Computed values

Within r²SCAN, AlPd2 (space group P63/mmc, #194) is found to have a volume of 14.5 Å³ per atom.
C4H8I4Sn (space group P-421c, #114) ((110) biaxial strain, ε = +1%) was studied in r2SCAN+D3(BJ), where its volume equals 18.9 Å³ per atom. Experiment gives unstrained C4H8I4Sn (P-421c) a volume of 19.25 Å³/atom (298 K, diffraction).
Within PET-OMAD-S (machine-learned potential), IrV5 (space group Cmmm, #65) is found to have a volume of 13.0 Å³ per atom.
Mg7S2Se2Te3 (space group R3m, #160) was studied in GGA-PBEsol, where its volume equals 27.9 Å³ per atom.
Within GGA-PBEsol, Nb2SrO6 (space group P-31m, #162) ((0001) biaxial strain, ε = -2.4%) is found to have a volume of 13.9 Å³ per atom. Experimentally, unstrained Nb2SrO6 (P21/c) has a volume of 13.18 Å³/atom (diffraction).
Within SevenNet-0 (machine-learned potential), K3TaSeTe3 (space group Cm) (Cm order with 50% unlike pairs) is found to have a volume of 37.9 Å³ per atom.
Within r2SCAN+rVV10, AlAgMg2Te4 (space group I-42m, #121) is found to have a volume of 31.8 Å³ per atom.
InRh6V (space group P4/mmm, #123) was studied in GGA-PBEsol, where its volume equals 14.0 Å³ per atom.
Mg2Cd3Se5 (space group I-4m2) was studied in CHGNet 0.3.0 (machine-learned potential), where its volume equals 29.0 Å³ per atom.
Ti4MnCu3 (space group P4/mmm) was studied in GGA-PBEsol, where its volume equals 13.7 Å³ per atom.
PbPd7 (space group Fm-3m, #225) (4 GPa) was studied in CHGNet 0.3.0 (machine-learned potential), where its volume equals 15.9 Å³ per atom.
AlAu2 (space group P63/mmc, #194) was studied in r²SCAN, where its volume equals 16.6 Å³ per atom.
ordered TiP0.5Sb0.5 (space group P63/mmc, #194) was studied in LDA+SOC, where its volume equals 17.0 Å³ per atom.
Ba2CdSb2 (space group Cmc21) was studied in HSE, where its volume equals 38.4 Å³ per atom.
Ti3WZrC5 (space group R3m, #160) was studied in GGA-PBEsol, where its volume equals 10.5 Å³ per atom.
Within HSE06+D3, YSeCl (space group Pmmn, #59) is found to have a volume of 29.2 Å³ per atom.
Within GGA-PBEsol, CoAg2Cu3Sn6 (space group P3m1) is found to have a volume of 19.2 Å³ per atom.
In7Ti (space group Fm-3m, #225) was studied in r2SCAN+D3(BJ)-ATM, where its volume equals 23.1 Å³ per atom.
FeRb2O4 (space group Cmcm, #63) (magnetic moments reversed on every other (001) plane) was studied in GGA-PBEsol, where its volume equals 19.5 Å³ per atom.
Al3AgNi8 (space group P-6m2, #187) was studied in GGA-PBEsol, where its volume equals 11.7 Å³ per atom.
PtPd2Yb (space group P4/mmm, #123) was studied in SCAN+rVV10, where its volume equals 15.8 Å³ per atom.
ordered Hg0.5Zn0.5Se (space group Cm, #8) (+1.5% uniaxial strain parallel to [11-20]) was studied in GGA-PBEsol (remark: doubtful: it relaxed to a cell whose proportions differ from the given one's by over 8%), where its volume equals 25.7 Å³ per atom.
Within GGA-PBEsol, FeAlO3 (space group R3c, #161) (remark: not the ground state) is found to have a volume of 9.3 Å³ per atom. In the lab, FeAlO3 (Pna21) shows a volume of 9.82 Å³/atom (30 K, diffraction).
YCa3 (space group Cmmm, #65) (2 GPa) was studied in GAM, where its volume equals 36.1 Å³ per atom.